{"compound": "Ni4Ag3", "space_group": "I4/mmm", "method": "DFT-r2SCAN", "enthalpy of formation [eV/atom]": 0.20}
{"compound": "tetragonal Mn3N2", "space_group": "I4/mmm, tetragonal", "method": "PBEsol+SOC", "total magnetic moment per atom [μB per atom]": 1.30}
{"compound": "orthorhombic Hf4Fe4Cu2Rh2AlIn3", "space_group": "Fmm2, orthorhombic", "system": "-1% (001) biaxial strain", "method": "HSE12s", "calculated band-gap energy [eV]": 0.00}
{"compound": "TaRuFeTl", "space_group": "F-43m", "method": "DFT-PBEsol", "single-crystal elastic constant C44 [GPa]": 101.4, "Hill-averaged Poisson ratio": 0.329, "polycrystalline longitudinal elastic wave velocity v_l [km/s]": 4.823, "polycrystalline shear wave velocity [km/s]": 2.434, "Debye temperature from elastic constants [K]": 328.1}
{"compound": "hexagonal Pt5Ag", "space_group": "P-62m, hexagonal", "method": "DFT-r2SCAN", "bulk elastic modulus [GPa]": 222}
{"compound": "trigonal K2BaMnV2O8", "space_group": "P-3m1, trigonal", "system": "-2% (11-20) biaxial strain", "method": "PBEsol+U", "calculated band-gap energy [eV]": 2.73}
{"compound": "trigonal Sn2PtS3Se3", "space_group": "P3m1, trigonal", "system": "-0.5% uniaxial deformation along [1-100]", "method": "TPSSh", "calculated band-gap energy [eV]": 0.89}
{"compound": "monoclinic Ge4SSe3", "space_group": "Pm, monoclinic", "method": "PBE0", "calculated minimum direct energy gap [eV]": 2.264}
{"compound": "orthorhombic CH4N2O", "space_group": "P21212, orthorhombic", "method": "optB88-vdW", "orientationally averaged effective hole mass (harmonic average) [m_0]": 2.938}
{"compound": "cubic RhCu7", "space_group": "Fm-3m, cubic", "method": "OFR2", "calculated band-gap energy [eV]": 0.00}
{"compound": "Sn3Se4", "space_group": "C2/m", "system": "-3% biaxial strain in the (001) plane, other dimensions held", "method": "DFT-r2SCAN", "density of states within about 0.2 eV of the Fermi energy [states/eV per atom]": 0.342, "strain-induced change in total energy [meV per atom]": 17.39, "mean in-plane normal stress in the tension-positive convention [GPa]": -3.500}
{"compound": "ReO3-type UO3", "method": "DFT-r2SCAN", "ΔE (vs. P212121 phase) [meV per atom]": -2.40}
{"compound": "tetragonal URuGa5", "space_group": "P4/mmm, tetragonal", "system": "+1.6% uniaxial deformation along [001]", "method": "DFT-PBEsol", "cell parameter a [Å]": 4.264, "c-axis length [Å]": 6.779, "D_calc [g cm⁻³]": 9.267, "average nearest-neighbor distance ⟨d_NN⟩ [Å]": 2.645, "smallest first-neighbour distance of uranium [Å]": 2.951, "longest center-to-vertex distance in the U coordination polyhedron [Å]": 3.390, "experimental value": "unstrained URuGa5 (HoGa5Co type, P4/mmm): c = 6.8 Å"}
{"compound": "cubic IrCo7", "space_group": "Fm-3m, cubic", "method": "DFT-PBEsol", "total magnetic moment per atom [μB per atom]": 1.53}
{"compound": "cubic Sr2UMgO6", "space_group": "Fm-3m, cubic", "method": "CHGNet 0.3.0 (machine-learned potential)", "polycrystalline longitudinal elastic wave velocity v_l [km/s]": 5.334, "polycrystalline shear wave velocity [km/s]": 2.668, "Debye temperature from elastic constants [K]": 366.6}
{"compound": "monoclinic C6H6S6", "space_group": "P21/c, monoclinic", "system": "+1.6% uniaxial deformation along [010]", "method": "HSE06+D3", "cell parameter a [Å]": 8.082, "b-axis lattice constant [Å]": 6.260, "c-axis length [Å]": 10.28, "D_calc [g cm⁻³]": 1.764, "average nearest-neighbor distance ⟨d_NN⟩ [Å]": 1.311, "smallest first-neighbour distance of carbon [Å]": 1.084, "experimental value": "C6H6S6 (P21/c): a = 8.111, b = 6.146, c = 10.242 Å (293 K, X-ray diffraction, on the paper's own axes)"}
{"compound": "MgNi2O3", "space_group": "C2/c", "method": "MACE-MPA-0 (machine-learned potential)", "remark": "not the ground state", "polycrystalline shear wave velocity [km/s]": 4.238, "Debye temperature from elastic constants [K]": 658.0}
{"compound": "Ba2ZnBi2", "space_group": "Ibam", "system": "+2.4% uniaxial strain along [010]", "method": "MACE-MPA-0 (machine-learned potential)", "strain-induced change in total energy [meV per atom]": 3.283, "uniaxial tensile stress (negative in compression) [GPa]": 1.101}
{"compound": "monoclinic P2OS2", "space_group": "C2/m, monoclinic", "method": "rev-vdW-DF2", "atomic volume [Å³/atom]": 17.1}
{"compound": "tetragonal TiAl2", "space_group": "I41/amd, tetragonal", "system": "-0.75% (001) biaxial strain", "method": "PET-OMAD-S (machine-learned potential)", "strain-induced change in total energy [meV per atom]": 1.093, "mean in-plane normal stress in the tension-positive convention [GPa]": -1.659}
{"compound": "orthorhombic NbNi", "space_group": "Pmma, orthorhombic", "system": "+1.2% uniaxial deformation along [001]", "method": "DFT-PBEsol", "atomic volume [Å³/atom]": 13.8}
{"compound": "rhombohedral MnFeF6", "space_group": "R-3, rhombohedral", "system": "lattice parameters set to MnNiF6 values", "method": "DFT-PBEsol", "average nearest-neighbor distance ⟨d_NN⟩ [Å]": 1.846, "⟨d⟩ from the Fe site to its 6 NNs [Å]": 1.954}
{"compound": "V6TeSe", "space_group": "P-3", "method": "DFT-r2SCAN", "enthalpy of formation [eV/atom]": -0.23}
{"compound": "Bi2CN2O2", "space_group": "P-3m1", "method": "DFT (LDA)", "remark": "without LO-TO splitting", "highest optical phonon frequency at Γ [cm-1]": 2063}
{"compound": "FrAg3S2", "space_group": "P-3m1", "method": "DFT-PBEsol", "single-crystal elastic constant C13 [GPa]": 9.37, "single-crystal elastic constant C33 [GPa]": 10.10, "single-crystal elastic constant C44 [GPa]": 9.52, "Hill-averaged Poisson ratio": 0.257, "polycrystalline longitudinal elastic wave velocity v_l [km/s]": 2.048, "polycrystalline shear wave velocity [km/s]": 1.171}
{"compound": "B4NP2As", "space_group": "Pmm2", "system": "at 1 GPa", "method": "GFN1-xTB (tight binding)", "remark": "doubtful: it relaxed to a cell whose proportions differ from the given one's by over 8%", "calculated band-gap energy [eV]": 0.00}
{"compound": "trigonal RbLiPtF6", "space_group": "P312, trigonal", "method": "SevenNet-0 (machine-learned potential)", "atomic volume [Å³/atom]": 17.1}
{"compound": "monoclinic La2Ni4Sb2CN", "space_group": "C2/m, monoclinic", "method": "HSE03", "calculated band-gap energy [eV]": 0.00}
{"compound": "orthorhombic TaV2Ni6Cd3", "space_group": "Cmmm, orthorhombic", "method": "HISS+SOC", "density of states within about 0.4 eV of the Fermi energy [states/eV per atom]": 0.420}
{"compound": "monoclinic Ga4SeS3", "space_group": "Cm, monoclinic", "method": "PET-MAD-S 1.6+D3(BJ) (machine-learned potential)", "min. optical phonon freq. at Γ (imag. as negative) [cm-1]": 70.32}
{"compound": "SrRuTeO6", "space_group": "P-31m", "method": "DFT-r2SCAN", "D_calc [g cm⁻³]": 5.250, "average nearest-neighbor distance ⟨d_NN⟩ [Å]": 2.039, "cell parameter a [Å]": 5.388, "c-axis length [Å]": 10.38}
{"compound": "Pd9Ni2Au", "space_group": "P4/mmm", "method": "DFT (LDA)", "total magnetic moment per atom [μB per atom]": 0.22}